Computed values

1. Sc$_{3}$In$_{2}$GaN$_{6}$ [#156], sheared by +2.25% between the [1$\bar{1}$00] and [0001] axes: HSE06 hybrid DFT calculated E$_{g}$ 2.28 eV
2. BaScIn$_{2}$ [#123]: HSE06 hybrid DFT calculated E$_{g}$ 0.00 eV
3. PtPdAgGa [#99], keeping the PtPdAgAl lattice: HSE06 hybrid DFT calculated E$_{g}$ 0.00 eV
4. Al$_{2}$Cu [#141]: GGA-PBEsol calculated E$_{g}$ 0.00 eV; vs experiment: Al2Cu (Al2Cu type, I4/mcm): band gap = 0 eV (a metal, no gap)
5. Sc$_{2}$InGaN$_{4}$ [#38], under uniaxial strain of -1.2% in the [100] direction: HSE06 hybrid DFT calculated E$_{g}$ 2.56 eV
6. Cd$_{2}$AlBiO$_{6}$ [#146]: r2SCAN0 calculated E$_{g}$ 2.91 eV
7. In2Ga2N3Sb [Amm2]: r2SCAN meta-GGA calculated E$_{g}$ 0.00 eV
8. In$_{3}$Al$_{2}$PSb$_{4}$ [#160], +1% equibiaxial strain in (0001): optB86b-vdW calculated E$_{g}$ 0.00 eV
9. CaAuH$_{3}$ [#160]: GGA-PBEsol (remark: doubtful: the gap is so narrow that the bands may be crossed or inverted) calculated E$_{g}$ 0.06 eV
10. MgThI4Br2 [C2/m]: DD-r2SCANH calculated E$_{g}$ 4.81 eV
11. CaLaTi$_{4}$Ir$_{6}$ [#139]: SCAN+rVV10 calculated E$_{g}$ 0.00 eV
12. Sn$_{2}$TeS$_{2}$ [#12]: r2SCAN+rVV10 calculated E$_{g}$ 0.00 eV
13. In4Ga2P3As3 [P3m1], at 3 GPa: rSCAN calculated E$_{g}$ 0.53 eV
14. Li$_{5}$NBr$_{2}$ [#71]: HSE06 hybrid DFT calculated E$_{g}$ 3.28 eV
15. tristrontium dibismuthide [#164]: HSE06 hybrid DFT calculated E$_{g}$ 0.62 eV
16. ZnSiO3 [Ibam]: HSE06 hybrid DFT calculated E$_{g}$ 5.41 eV
17. InGa2Al2As5 [I-4m2], +3% uniaxial strain along [110]: HSE06 hybrid DFT calculated E$_{g}$ 1.27 eV
18. Hg₅SSeTe₃ [#160], [0001] axis strained uniaxially by -1%: HSE12 calculated E$_{g}$ 0.00 eV
19. indium(II) sulfide [#58], -0.5% equibiaxial strain in (100): RS-DDH calculated E$_{g}$ 2.24 eV; vs experiment: unstrained InS (Pnnm): band gap = 1.9 eV (single crystal, 300 K, optical measurements)
20. ZnO [P42/mnm], +2.4% uniaxial strain along [001]: HSE06 hybrid DFT calculated E$_{g}$ 2.40 eV; vs experiment: unstrained ZnO (phase not stated): band gap = 3.44 eV (2 K)
21. Mg$_{2}$AuAl$_{3}$ [#166]: vdW-DF-cx calculated E$_{g}$ 0.00 eV
22. α-elemental boron [#166], -1.2% equibiaxial strain in (0001): OFR2 calculated E$_{g}$ 1.23 eV; vs experiment: unstrained B (phase not stated): band gap = 1.6 eV (298 K, indirect)
23. Rb₂InBiI₆ [R3̄], (112̄0) plane strained biaxially by -2.4%: HISS+SOC (remark: doubtful: the gap is so narrow that the bands may be crossed or inverted) calculated E$_{g}$ 0.09 eV
24. monoclinic diarsenic triselenide: HSE06+D3(BJ) calculated E$_{g}$ 2.05 eV; vs experiment: band gap = 1.8 eV
25. TiRh$_{7}$ [#225], +1% equibiaxial strain in (001): HSE06 hybrid DFT calculated E$_{g}$ 0.00 eV
26. Mg$_{2}$Cd$_{3}$SSe$_{4}$ [#160], -0.75% equibiaxial strain in (0001): HSE06 hybrid DFT calculated E$_{g}$ 2.02 eV
27. La4CuIn [P4/mmm]: BEEF-vdW calculated E$_{g}$ 0.00 eV
28. MgIr3 [Imm2], -0.75% biaxial strain in the (001) plane: HSEsol calculated E$_{g}$ 0.00 eV
29. BeCdGeS₃O [P1], (010) plane strained biaxially by +2%: DD-RSH-CAM calculated E$_{g}$ 3.49 eV
30. B1 baria: r2SCANh calculated E$_{g}$ 3.12 eV; vs experiment: band gap = 3.95 eV
31. Mo$_{2}$ZrCN$_{2}$ [#139]: HSE06 hybrid DFT calculated E$_{g}$ 0.00 eV
32. Ag$_{2}$HgSnS$_{3}$Se [#8], under uniaxial strain of +1% in the [010] direction: HSE06 hybrid DFT calculated E$_{g}$ 0.86 eV